DFT results

DFT-PBEsol run on tetragonal GST-124 (space group I-4m2), under an applied pressure of 1 GPa finished: cell length a = 5.978 Å, unit-cell parameter c = 11.77 Å, density = 6.524 g/cc, mean nearest-neighbour distance = 2.945 Å, mean first-shell distance at the Te site = 2.985 Å; vs observed: GeSb2Te4 (stable, layered, R-3m) at ambient pressure: density = 6.467 g/cm³ (calculated from lattice parameters)
DFT-PBEsol run on orthorhombic ordered Zr0.5Ti0.5TaSi2 (space group Pmmm), under an applied pressure of 4.5 GPa finished: cell length a = 3.594 Å, cell length b = 4.505 Å, unit-cell parameter c = 7.497 Å, density = 8.389 g/cc, mean nearest-neighbour distance = 2.575 Å, shortest Ta–X distance (X in the first shell) = 2.576 Å
DFT-PBEsol run on CsCl-type HgMn (space group Pm-3m) finished: cell length a = 3.236 Å, density = 12.53 g/cc, mean nearest-neighbour distance = 2.802 Å; vs observed: a = 3.315 Å (diffraction)
rev-vdW-DF2 run on Ge3Cl8 (space group P21/c) finished: cell length a = 6.898 Å, cell length b = 6.279 Å, unit-cell parameter c = 13.23 Å, density = 3.115 g/cc, mean nearest-neighbour distance = 2.368 Å, β angle of the conventional unit cell = 111.2 °
DFT-PBE run on Ni6GeSi (space group P4/mmm), +2% uniaxial strain along [001] finished: cell length a = 3.520 Å, unit-cell parameter c = 7.228 Å, density = 8.397 g/cc, mean nearest-neighbour distance = 2.486 Å, shortest Si–X distance (X in the first shell) = 2.485 Å, longest Si–X distance (X = first-shell neighbor) = 2.489 Å
DFT-PBEsol run on rhombohedral manganese monosulfide (space group R-3m) finished: cell length a = 3.572 Å, unit-cell parameter c = 8.651 Å, density = 4.532 g/cc, mean nearest-neighbour distance = 2.517 Å; vs observed: MnS (Fm-3m): density = 4 g/cm³ (green form)
DFT-PBE run on monoclinic ordered GaP0.625As0.375 (space group Pm) finished: cell length a = 6.830 Å, cell length b = 3.944 Å, unit-cell parameter c = 12.99 Å, density = 4.449 g/cc, mean nearest-neighbour distance = 2.400 Å, β angle of the conventional unit cell = 90.01 °
DFT (LDA) run on tetragonal lithium gallium oxide (space group P4/mmm), +0.8% strain applied along the [001] axis finished: cell length a = 2.905 Å, unit-cell parameter c = 3.800 Å, density = 5.626 g/cc, mean nearest-neighbour distance = 1.900 Å, shortest Li–X distance (X in the first shell) = 1.900 Å, longest Li–X distance (X = first-shell neighbor) = 2.054 Å; vs observed: unstrained LiGaO2 (orthorhombic, class 2mm, Pna21): density = 4.19 g/cm³
PBE+U run on orthorhombic CsFeTa2O7 (space group Pmc2_1) finished: cell length a = 11.36 Å, cell length b = 5.180 Å, unit-cell parameter c = 5.364 Å
DFT-PBE run on AuCu5Sn6 (space group C2/m), +1.5% biaxial strain in the (010) plane finished: cell length a = 12.85 Å, cell length b = 4.148 Å, unit-cell parameter c = 9.173 Å, density = 8.336 g/cc, mean nearest-neighbour distance = 2.658 Å, shortest Cu–X distance (X in the first shell) = 2.568 Å
DFT-PBE run on KScSn2O6 (space group P4/mmm) finished: cell length a = 4.033 Å, unit-cell parameter c = 8.136 Å, density = 5.237 g/cc, mean nearest-neighbour distance = 2.176 Å
DFT-PBE run on Al4ZrC4 (space group P-3m1) finished: cell length a = 3.352 Å, unit-cell parameter c = 22.09 Å, density = 3.819 g/cc, mean nearest-neighbour distance = 2.050 Å; vs observed: a = 3.325, c = 21.972 Å (X-ray powder diffraction)